Calculated properties

| crystal | space group | system | method | remark | result | experimental value |
|---|---|---|---|---|---|---|
| monoclinic ScWAs<sub>3</sub> | P2<sub>1</sub>/m, No. 11 | - | r²SCAN+rVV10 | - | D<sub>calc</sub> 8.33 g/cc; energy relative to competing phases 87 meV/atom; E<sub>coh</sub> 4.97 eV/atom; electronic density of states at the Fermi level N(E<sub>F</sub>) 0.19 per eV per atom | - |
| rhombohedral BaSnRuO<sub>5</sub> | R-3m, No. 166 | - | r²SCAN | - | maximum local magnetic moment 1.26 Bohr magnetons; energetic preference for ferromagnetism over the lowest-lying alternative ordering -4 meV per magnetic atom | - |
| trigonal TiMnRu<sub>2</sub>Si<sub>2</sub> | P-3m1, No. 164 | - | GGA-PBEsol | - | D<sub>calc</sub> 8.10 g/cc; energy relative to competing phases 61 meV/atom; electronic density of states at the Fermi level N(E<sub>F</sub>) 0.50 per eV per atom | - |
| hexagonal VRuAs | P-62m, No. 189 | - | GGA-PBEsol | - | shear modulus μ 91 GPa; Young's modulus of elasticity 239 GPa | - |
| orthorhombic NbCo<sub>3</sub>P<sub>2</sub> | Amm2, No. 38 | - | GGA-PBEsol | - | E<sub>f</sub> -0.84 eV/atom | - |
| hexagonal Mn₃YB₂ | P6/mmm, no. 191 | (20-21) slab | r²SCAN | - | work function φ 3.64 eV | - |
| monoclinic CuZnCoFeS<sub>4</sub> | P2, No. 3 | - | r²SCAN+rVV10 | - | maximum local magnetic moment 3.45 Bohr magnetons; spontaneous magnetization 0.00 T; energetic preference for ferromagnetism over the lowest-lying alternative ordering -286 meV per magnetic atom | - |
| triclinic CuWNO<sub>6</sub> | P-1, No. 2 | - | r²SCAN+rVV10 | - | D<sub>calc</sub> 5.63 g/cc; energy relative to competing phases 44 meV/atom; E<sub>coh</sub> 5.09 eV/atom | - |
| monoclinic MgMo<sub>2</sub>O<sub>7</sub> | P2<sub>1</sub>/c, No. 14 | - | r²SCAN+rVV10 | - | bulk modulus B 19 GPa | - |
| hexagonal Cr5Si3 | P63/mcm | - | r²SCAN+rVV10 | - | mean atomic volume 12.4 Å^3/atom | Cr5Si3 (I4/mcm): volume = 12.18 Å³/atom (diffraction) |
| IrSb2O5 | C2/c | - | r²SCAN+rVV10 | - | mean atomic volume 12.1 Å^3/atom | - |
| Fe2ZrS7 | Pmn21 | - | r²SCAN+rVV10 | - | E<sub>f</sub> -0.71 eV/atom | - |
| trigonal Zr<sub>2</sub>TaFe<sub>6</sub> | P-3m1, No. 164 | - | r²SCAN | - | mean atomic volume 14.4 Å^3/atom | - |
| trigonal Cs<sub>3</sub>TeO<sub>4</sub>I | P3m1, No. 156 | - | r²SCAN | - | D<sub>calc</sub> 3.86 g/cc; E<sub>coh</sub> 3.41 eV/atom | - |
| triclinic BaAl<sub>2</sub>TeO<sub>6</sub> | P-1, No. 2 | - | r²SCAN | - | E<sub>f</sub> -2.64 eV/atom | - |
| Zr5Co5Bi3 | R3m | double counting: fixed, bands: pbesol, kelvin: 600 | PBEsol+DMFT at 600 K with a fixed double counting, paramagnetic | - | DMFT spectral gap in the paramagnetic state 0.0 eV; largest long-time local moment (z component, paramagnetic DMFT) 0.98 Bohr magnetons; largest unscreened (instantaneous) local moment along one axis within DMFT 1.56 Bohr magnetons | - |
| rhombohedral InGaSeS | R3m, No. 160 | - | HSE | - | computed minimum direct band gap 1.69 eV | - |
| monoclinic InVTe<sub>3</sub> | P2<sub>1</sub>/m, No. 11 | - | r²SCAN+rVV10 | the magnetic order is undecided | maximum local magnetic moment 2.51 Bohr magnetons; spontaneous magnetization 0.17 T; abs(P(E<sub>F</sub>)) 79 %; energetic preference for ferromagnetism over the lowest-lying alternative ordering 2 meV per magnetic atom | - |
| Co2Au2O5 | P42mc | - | r²SCAN+U | - | D<sub>calc</sub> 7.92 g/cc; energy relative to competing phases 166 meV/atom | - |
| triclinic Ni<sub>2</sub>MoO<sub>6</sub> | P1, No. 1 | - | r²SCAN+U | - | energy lowering from the trial's own spin structure to the most stable one found, whether collinear or non-collinear 0.0 meV per magnetic atom; stabilisation energy of non-collinear magnetic order at fixed crystal structure 0.0 meV per magnetic atom; energy gain of noncollinear order over the lowest collinear state 0.0 meV per magnetic atom; stabilisation energy of non-coplanar magnetic order with respect to the lowest-energy planar or collinear order 0.0 meV per magnetic atom; stabilization energy of the lowest collinear or noncollinear state relative to the ferromagnet 16 meV per magnetic atom; net magnetization after relaxing the spin orientations 0.23 T | - |
| tetragonal Sc<sub>5</sub>Pt<sub>2</sub>Bi | I4/mcm, No. 140 | - | the RPA on formation and cohesion (on r²SCAN's orbitals) | - | RPA energy of formation ΔE<sub>f</sub> -0.90 eV/atom; cohesive energy in the random-phase approximation 5.07 eV/atom | - |
| (201) monoclinic C<sub>18</sub>H<sub>16</sub>N<sub>4</sub>S<sub>2</sub> surface | P2<sub>1</sub>/c, No. 14 | - | r²SCAN+rVV10 | - | surface energy 0.12 J/m^2 | - |
| monoclinic Mo<sub>3</sub>Bi | C2/m, No. 12 | - | r²SCAN+rVV10 | - | computed energy gap 0.00 eV | - |
| monoclinic MnScO<sub>3</sub> | Cc, No. 9 | - | r²SCAN | - | net spin moment 0.00 Bohr magnetons per atom | - |